First-principles data

crystal; symmetry; theory; remark; highest Γ-point phonon frequency [1/cm]; observed
zinc manganite (ZnMn2O4); I4_1/amd; r²SCAN; without LO-TO splitting; 675; highest zone-centre phonon = 679 cm⁻¹ (tetragonal spinel, ceramic, 300 K, micro-Raman scattering)